CuCN [P6mm] ((11-20) in-plane biaxial strain of +1.2%) was studied in rev-vdW-DF2, where its theoretical energy gap equals 1.22 eV.

Rh5Co3 [P4/mmm] (keeping the Co3Pt5 lattice) was studied in DFT-PBEsol, where its average nearest-neighbor distance ⟨d_NN⟩ equals 2.630 angstrom and its ⟨d⟩ from the Rh site to its 12 NNs equals 2.682 angstrom.

ScAuSe2 [P3m1] was studied in PBEsol+U, where its orientationally averaged effective hole mass (harmonic average) equals 0.331 m₀.

GaSe [Fm-3m] was studied in RPA@r²SCAN, where its formation energy equals -0.40 eV atom⁻¹. In experiments on GaSe (phase not stated), the formation enthalpy is -38.5 kcal/mol (298 K).

Within r²SCAN+D3(BJ), CS2 [P42/mnm] is found to have a lowest optical phonon frequency at Γ (imaginary shown as negative) of 53.71 1/cm.

PbCaLi2Cl6 [R3] (-3% uniaxial deformation along [0001]) was studied in DFT-PBEsol, where its electron effective mass m* equals 1.02 m₀.

ScNb4Fe5 [P4/mmm] was studied in vdW-DF, where its electronic DOS in a window of about ±0.2 eV centered on the Fermi energy equals 0.816 states/eV per atom, its spin polarization around the Fermi energy equals 62.01 % and its maximum local spin moment equals 1.182 μB.

SnSc3P2 [P63/mmc] was studied in HISS, where its single-crystal elastic constant C33 equals 173.2 GPa, its single-crystal elastic constant C44 equals 71.15 GPa, its ν_VRH equals 0.225, its longitudinal wave speed c_L in a polycrystal equals 6.399 km/s, its polycrystalline transverse sound velocity equals 3.813 km/s and its Debye temperature from elastic wave velocities equals 458.4 K.

O2BrF [Cc] was studied in SevenNet-l3i5+D3(BJ) (machine-learned potential), where its volume per atom equals 16.2 A^3/atom.

Within DFT-PBEsol, orthorhombic MgSiN2 [Pna21] (-0.8% uniaxial strain along [001]) is found to have an electron effective mass m* of 0.36 m₀.

Within DFT (r2SCAN), AlNi12P3 [P4/mmm] (at a pressure of 3 GPa) is found to have a unit cell dimension a of 3.457 angstrom, a c-axis lattice parameter of 13.83 angstrom, a ρ_calc of 8.280 g/cc, an average nearest-neighbor distance ⟨d_NN⟩ of 2.397 angstrom, a min. P–1NN distance of 2.355 angstrom and a maximum distance from P to its first-shell neighbors of 2.496 angstrom.

Ba2GeO4 [Ama2] was studied in rigid-ion Morse (force field), where its volume per atom equals 18.7 A^3/atom.

Within PBEsol+SOC, Mn2SiSe4 [I-42m] is found to have a maximum local spin moment of 3.965 μB and a magnitude of the largest atomic orbital magnetic moment of 0.015 μB.

Within DFT (LDA), InAg2Ca3 [P4/mmm] is found to have a formation energy of -0.41 eV atom⁻¹.

Ru2PtCoSi5 [P3m1] was studied in DFT (LDA), where its electronic DOS in a window of about ±0.2 eV centered on the Fermi energy equals 0.438 states/eV per atom.

Within DFT-PBEsol, ordered Cd0.5Mg0.5S0.5Se0.5 [Pmm2] is found to have a volume per atom of 25.3 A^3/atom.

Within rev-vdW-DF2, ZrP2O6H2 [P-3m1] is found to have a volume per atom of 12.7 A^3/atom. As measured, ZrP2O6H2 (P-3m1) has a volume of 12.89 Å³/atom (diffraction).

ordered Hg0.5Mg0.5Te [P63mc] was studied in DFT-PBEsol, where its volume per atom equals 34.0 A^3/atom.

Within DFT-PBEsol, ordered Sn0.5Ge2Si0.5N4 [I-4] is found to have a bulk modulus K of 186 GPa.

Within DFT-PBEsol, chalcopyrite GaAgSe2 is found to have a volume per atom of 24.3 A^3/atom. Experimentally, it has a volume of 24.26 Å³/atom (diffraction).

Within DFT (r2SCAN), Al7Ta6 [R-3m] (-1% uniaxial deformation along [11-20]) is found to have an electronic DOS in a window of about ±0.4 eV centered on the Fermi energy of 0.563 states/eV per atom, a total energy per atom referenced to zero strain of 1.407 meV per atom and a uniaxial stress (tension positive) of -2.818 GPa.

Within PET-OMat-S (machine-learned potential), ZrHf2N2 [R3m] (at a pressure of 10 GPa) is found to have a volume per atom of 13.5 A^3/atom.

Within DFT-PBEsol, Pb2Ag2La [I4/mmm] is found to have an electronic DOS in a window of about ±0.2 eV centered on the Fermi energy of 0.283 states/eV per atom.

Within DFT (LDA), NbSn2SSe5 [P3m1] (at 1.5 GPa) is found to have an electronic DOS in a window of about ±0.2 eV centered on the Fermi energy of 0.282 states/eV per atom.

GeC2N2Se2 [P-1] was studied in rev-vdW-DF2, where its theoretical minimum direct energy gap equals 1.971 eV.

V2Se5 [Pmmn] was studied in B3PW91, where its theoretical minimum direct energy gap equals 1.485 eV and its median photon energy of the optical transitions equals 3.400 eV.

HfVCoSi2 [I-4m2] was studied in DFT (LDA) (remark: doubtful), where its lowest optical phonon frequency at Γ (imaginary shown as negative) equals -161.3 1/cm.

Within optPBE-vdW, B20 CoGe [P213] ((111) in-plane biaxial strain of +0.75%) is found to have a total energy per atom referenced to zero strain of 1.105 meV per atom and a mean in-plane stress σ_∥ (positive = tensile) of 1.946 GPa.

Within DFT (r2SCAN), Ni7Ta [C2/m] (ferromagnetically ordered) is found to have a volume per atom of 11.3 A^3/atom.

ordered Cu2ZnSi0.5Ge0.5S4 [C2] was studied in DFT-PBEsol, where its volume per atom equals 17.9 A^3/atom.

VW3Se8 [P-6m2] ((10-10) in-plane biaxial strain of +1.6%) was studied in MS0, where its maximum local spin moment equals 1.140 μB.

Sn2Cd3Hg3Se2Te6 [P1] was studied in DFT (r2SCAN), where its theoretical minimum direct energy gap equals 0.768 eV.